First-principles data

tetragonal Cd2SeS (space group I-42d, no. 122)
functional: HSE06+D3
calculated energy band gap: 1.9 eV

orthorhombic GaAlN2 (space group Pna21, no. 33)
functional: G0W0 with spin-orbit coupling
calculated energy band gap: 4.9 eV

monoclinic ZnAs2 (space group P21/c, no. 14)
functional: DD-RSH-CAM with spin-orbit coupling
calculated energy band gap: 0.9 eV
measured: band gap 1.05 eV (monoclinic, exciton optical spectroscopy)

chalcopyrite CdSiAs2 (space group I-42d, no. 122)
functional: r²SCAN
calculated energy band gap: 1.1 eV
measured: band gap 1.51 eV (chalcopyrite)